Task: estimate the r2SCAN result for Pt2Mo-type MoNi2 (space group Immm).
Answer: cell volume per atom 12.0 Å³ per atom

Task: estimate the PBEsol result for Ba₄PbP (space group P4/mmm, No. 123).
Answer: cell volume per atom 41.4 Å³ per atom

Q: What does r2SCAN give for PbSi5 (space group P21/m)?
A: The cell volume per atom is 22.8 Å³ per atom.

Q: What does MACE-MPA-0+D3(BJ) (machine-learned potential) give for ZnSe (space group P4₂/mnm, No. 136)?
A: The cell volume per atom is 24.0 Å³ per atom.
Experimentally, ZnSe (F-43m) has a volume of 22.55 Å³/atom (diffraction).

Q: What does r2SCAN give for CaCdGa₃ (space group I4̄m2, No. 119)?
A: The cell volume per atom is 20.9 Å³ per atom.

Task: estimate the r2SCAN result for WV2Re2Al (space group Imm2) (1 + 1 superlattice).
Answer: cell volume per atom 14.8 Å³ per atom

Task: estimate the MACE-MPA-0 (machine-learned potential) result for Cu₃AsS₄ (space group P4̄3m, No. 215).
Answer: cell volume per atom 18.7 Å³ per atom
Experiment gives Cu3AsS4 (Pmn21) a volume of 18.37 Å³/atom (diffraction).

Task: estimate the MACE-MPA-0 (machine-learned potential) result for K₆OSeS (space group P3̄m1, No. 164) (2/2 superlattice).
Answer: cell volume per atom 28.5 Å³ per atom

Task: estimate the MACE-MPA-0 (machine-learned potential) result for Ti₂Ta₂Ru₂Co₃Ni₃ (space group R3m, No. 160) (2/2 superlattice).
Answer: cell volume per atom 13.4 Å³ per atom

Task: estimate the MACE-MPA-0 (machine-learned potential) result for Ni₃Cd (space group P6₃/mmc, No. 194).
Answer: cell volume per atom 13.1 Å³ per atom

Task: estimate the SevenNet-0 (machine-learned potential) result for Sc₄RuCu₂Ga (space group R3̄m, No. 166).
Answer: cell volume per atom 17.6 Å³ per atom

Q: What does r2SCAN give for ZnCdTaN₃ (space group Cm, No. 8) (2/2 superlattice)?
A: The cell volume per atom is 14.0 Å³ per atom.

Q: What does BEEF-vdW give for Ti₄CN (space group Pmma, No. 51) (2/2 superlattice)?
A: The cell volume per atom is 13.1 Å³ per atom.

Task: estimate the PBEsol result for TiCu₂ (space group P6/mmm, No. 191).
Answer: cell volume per atom 12.8 Å³ per atom

Q: What does PBEsol give for Si₂Ge₂N₄SO (space group Cm, No. 8) (1/1 superlattice)?
A: The cell volume per atom is 13.7 Å³ per atom.

Task: estimate the r2SCAN result for SrCo2Ga (space group Pmmn).
Answer: cell volume per atom 20.3 Å³ per atom

Task: estimate the r2SCAN+SOC result for ZrTiPt2Si4 (space group Amm2) (1 + 1 superlattice).
Answer: cell volume per atom 15.9 Å³ per atom

Task: estimate the MACE-MPA-0 (machine-learned potential) result for Rh₃Co (space group Pm3̄m, No. 221).
Answer: cell volume per atom 13.6 Å³ per atom

Task: estimate the PBEsol result for CoPdPt₆Si₂Ge₂ (space group P1, No. 1) (2/2 superlattice).
Answer: cell volume per atom 14.4 Å³ per atom

Q: What does r2SCAN+rVV10 give for SnPbO₂ (space group Pbcm, No. 57) (2/2 superlattice)?
A: The cell volume per atom is 18.6 Å³ per atom.

Task: estimate the r2SCAN result for Y3Ru2Zn (space group P4/mmm).
Answer: cell volume per atom 20.7 Å³ per atom

Q: What does SevenNet-0+D3(BJ) (machine-learned potential) give for Ca₆SiGeO₂ (space group P4/mmm, No. 123) (2/2 superlattice)?
A: The cell volume per atom is 20.3 Å³ per atom.

Task: estimate the PET-OMat-S (machine-learned potential) result for La₂Pd₄Sb₂AsP (space group P2₁/m, No. 11) (2/2 superlattice).
Answer: cell volume per atom 21.2 Å³ per atom

Q: What does HSE06 give for Hf₂ZrTiN₂ (space group P2/m, No. 10) (2/2 superlattice)?
A: The cell volume per atom is 15.0 Å³ per atom.

Task: estimate the HISS result for CaRhGeN (space group P4/nmm).
Answer: cell volume per atom 16.4 Å³ per atom

Task: estimate the PET-OMat-S (machine-learned potential) result for Ag₆InSn (space group Cmmm, No. 65) (1/1 superlattice).
Answer: cell volume per atom 19.2 Å³ per atom

Task: estimate the r2SCAN result for LaAgPb (space group P63mc).
Answer: cell volume per atom 27.6 Å³ per atom

Q: What does PBEsol give for LaNbO₄ (space group Cmc2₁, No. 36)?
A: The cell volume per atom is 13.4 Å³ per atom.
Experimentally, LaNbO4 (C2/c) has a volume of 13.95 Å³/atom (diffraction).

Q: What does r2SCAN give for Sc₄AuCu₂Cd (space group R3̄m, No. 166)?
A: The cell volume per atom is 18.9 Å³ per atom.

Task: estimate the PBEsol result for MgCdAt₄ (space group P222₁, No. 17) (2/2 superlattice).
Answer: cell volume per atom 42.9 Å³ per atom

Q: What does OFR2 give for MnCoFe₂ (space group P4/mmm, No. 123) (1/1 superlattice)?
A: The cell volume per atom is 11.0 Å³ per atom.

Q: What does PET-MAD-S 1.6 (machine-learned potential) give for C15 TaV2 (space group Fd-3m)?
A: The cell volume per atom is 14.9 Å³ per atom.
Measurements on TaV2 (Fd-3m) find a volume of 15.29 Å³/atom (diffraction).